First-principles data

Compound & Symmetry & Case & Theory & Remark & Atomic volume [Å³ per atom] & observed \\
\hline
orthorhombic Mo5 Ta1 & Cmmm & (001)-plane biaxial strain: -1% & r2SCAN+SOC & - & 15.8 & - \\
rhombohedral Ba4 Cl1 I1 N2 & R-3m & - & r²SCAN & - & 29.8 & - \\
orthorhombic Mg3 Se4 Sn1 & Cmmm & - & r²SCAN & - & 22.4 & - \\
trigonal Li1 Na1 S4 Ta2 & P-3m1 & - & r²SCAN & - & 16.6 & - \\
monoclinic Ba1 Ca2 F6 Sr3 & C2/m & - & PET-MAD-S 1.6 (machine-learned potential) & - & 23.8 & - \\
rhombohedral Ca1 In2 O6 Sn1 & R3 & (10-10)-plane biaxial strain: +0.75% & MACE-MPA-0 (machine-learned potential) & - & 13.6 & - \\
tetragonal O6 Pb1 Sn1 Ti2 & I4mm & - & LDA & doubtful: it relaxed to a cell whose proportions differ from the given one's by over 8% & 12.2 & - \\
rhombohedral Ag1 Li1 O6 Ta2 & R3 & - & MACE-MPA-0 (machine-learned potential) & - & 11.9 & - \\
trigonal Cd1 Te5 Zn4 & P3m1 & (0001)-plane biaxial strain: -2% & r²SCAN & - & 29.0 & - \\
monoclinic Ir1 N2 & P21/c & +1.2% uniaxial strain parallel to [010] & HSE06 & - & 9.1 & - \\
cubic In1 Sn1 Zn2 & Fm-3m & - & PBEsol & - & 20.6 & - \\
orthorhombic O2 Rb2 Zn1 & Ibam & - & r2SCAN+D3(BJ) & - & 18.4 & O2 Rb2 Zn1 (P21/c): volume = 21.15 Å³/atom (diffraction) \\
orthorhombic Ca2 P1 Sb2 & Immm & - & r²SCAN & - & 26.2 & - \\
cubic As1 Au1 Sr2 & Fm-3m & - & r2SCAN+D3(BJ) & - & 27.0 & - \\
trigonal Al1 As2 N1 Sb2 & P3m1 & - & HSE06 & - & 24.3 & - \\
orthorhombic Ba1 Mg2 O3 & Immm & 8 GPa & PBEsol & - & 12.3 & - \\